DFT results

With HSE06, we obtain for Cd2 Sn1 Ti1 (P4/mmm) (using the TiAu2Sn cell parameters) a calculated Eg of 0.00 eV.
With HSE06, we obtain for Hf2 Sn1 Ta1 (Cmcm) a calculated Eg of 0.00 eV.
Calculations on ordered Ga0.2Al0.8P (I-4) with HSE06 yield a calculated Eg of 2.30 eV.
Calculations on Bi1 La1 Na2 S3 Te1 (Pm) (uniaxial strain ∥ [001]: +1%) with r2SCAN yield a calculated Eg of 2.15 eV.
With B3PW91, we obtain for Hg3 Mg3 S4 Se2 (P3m1) a calculated Eg of 1.22 eV.
With PBE0+SOC, we obtain for Cd1 Te1 (P3m1) a calculated Eg of 1.94 eV. Measurements on Cd1 Te1 (F-43m) find a band gap of 1.56 eV (0 K).
With r2SCAN+SOC, we obtain for Ga5 N4 P1 (Imm2) (remark: doubtful: the gap is so narrow that the bands may be crossed or inverted) a calculated Eg of 0.13 eV.
With DD-PBE0+SOC, we obtain for Ba1 S3 (Aea2) (uniaxial strain ∥ [010]: +2.4%, transverse dimensions constant) a calculated Eg of 2.71 eV. As measured, Ba1 S3 (P-421m) has a band gap of 2.51 eV (nanostructure, diffuse reflectance).
Calculations on VPdNi (P-6m2) with HISS yield a calculated Eg of 0.00 eV.
With revPBE0, we obtain for O2 Rb1 Sb1 (C2/c) (using the CsSbO2 cell parameters) a calculated Eg of 4.06 eV.
With HSE06, we obtain for K1 La1 Po2 (P63/mmc) a calculated Eg of 1.95 eV.
Calculations on La1 O6 Pt1 Sb1 (P312) with vdW-DF-cx yield a calculated Eg of 2.20 eV.
With HSE06, we obtain for Bi1 Cu1 O2 (C2/m) a calculated Eg of 2.29 eV.
Calculations on C1 N2 Ti4 (I4/mmm) with SG4 yield a calculated Eg of 0.00 eV.
Calculations on O4 Sn1 Te1 (P213) with r2SCAN+rVV10 yield a calculated Eg of 2.14 eV.
With PBEsol, we obtain for Ag1 Te1 Tl1 (Pnma) a calculated Eg of 0.47 eV.
With r2SCAN, we obtain for VMo (P4/mmm) (3 + 3 superlattice) a calculated Eg of 0.00 eV.
With HSE06, we obtain for AuIrS2 (R-3m) a calculated Eg of 2.11 eV.
With r2SCAN, we obtain for ordered Pd2Si0.5Ge0.5 (Imma) a calculated Eg of 0.00 eV.
Calculations on V2Cr3 (I4/mmm) (-1% biaxial strain in the (110) plane) with HSE06 yield a calculated Eg of 0.00 eV.
Calculations on Ga1 In1 S3 (Cmc21) (+1.5% (010) biaxial strain) with rVV10 yield a calculated Eg of 1.06 eV. As measured, unstrained Ga1 In1 S3 (P61) has a band gap of 2.73 eV (imaging spectroscopic ellipsometry).
With HSE06, we obtain for Ca2Rh3Cd (R-3m) a calculated Eg of 0.00 eV.
With r2SCAN0, we obtain for Ag2 Mg1 S4 Sn1 (P-42m) a calculated Eg of 2.63 eV.
With LAK, we obtain for Ag8 In1 (I4/mmm) a calculated Eg of 0.00 eV.
With r2SCAN+SOC, we obtain for Mg1 Pb3 S5 Sn1 (R3m) (remark: doubtful: the gap is so narrow that the bands may be crossed or inverted) a calculated Eg of 0.09 eV.
Calculations on CdPbSSe (P-6m2) with HISS+SOC yield a calculated Eg of 1.04 eV.
With GLLB-SC, we obtain for As2 B1 Rb3 (C2/c) (under +3.6% shear between [001] and [010]) a calculated Eg of 3.48 eV.
With rSCAN, we obtain for C54 TiSi2 (Fddd) a calculated Eg of 0.00 eV. Experiment gives it a band gap of 0 eV (face-centred orthorhombic, a metal, no gap).
With GW (G0W0@r2SCAN), we obtain for Ga1 In1 S2 Se1 (Cmc21) (uniaxial strain ∥ [010]: -0.75%) a calculated Eg of 2.55 eV.
With EV93, we obtain for W3SSe5 (P3m1) a calculated Eg of 0.00 eV.
With HSE06, we obtain for rock-salt MgSe (Fm-3m) (uniaxial strain ∥ [111]: -3%, transverse dimensions constant) a calculated Eg of 2.50 eV. When unstrained MgSe (zinc blende, F-43m) is measured, the band gap is 4.05 eV (300 K).
Calculations on CsLiS (P-6m2) with DD-PBE0 yield a calculated Eg of 3.94 eV.